Formula; Space group; System; Method; Remark; Result; lab value
Sc2TeSe; P-6m2; -; PBEsol; -; "min. optical phonon freq. at Γ (imag. as negative) 136.0 cm⁻¹; phonon resistivity ρph perpendicular to c at room temperature 50.40 μΩ-cm; c-axis ρe-ph at room temperature 38.86 μΩ-cm; e-ph coupling constant 0.315; conduction-electron mean free path at room temperature 4.818 nm"; -
NiCu₃Ag; Cm, no. 8; -; PBEsol; -; "longitudinal wave velocity of the polycrystalline aggregate 4.895 km/s; transverse acoustic velocity vT in polycrystalline form 2.279 km/s; Debye temperature from elastic constants 332.0 K"; -
PbCd₃Se₂Te₂; Cm, no. 8; -; PBEsol; -; formation energy per atom -0.38 eV per atom; -
K₂Li₂MgZnTe₄; Cm, no. 8; -; PBEsol; doubtful; "one-third of the trace of the high-frequency dielectric tensor 5.546; orientationally averaged refractive index in the long-wavelength limit 2.355"; -
InI; Cmcm; -; r2SCAN; -; average volume per atom 37.8 Å3/atom; volume 37.20 Å³/atom (diffraction)
Ag₂CdSiSSe₃; Cm, no. 8; -1% isotropic strain within the (001) plane; HSE06; -; min. optical phonon freq. at Γ (imag. as negative) 35.55 cm⁻¹; -
Sn₅SSe₂Te₂; I4mm, no. 107; -; CAM-B3LYP+SOC; doubtful; calculated energy band gap 2.43 eV; -
alpha-ditungsten carbide; P-3m1, no. 164; -; MACE-MPA-0 (machine-learned potential); -; average volume per atom 12.6 Å3/atom; -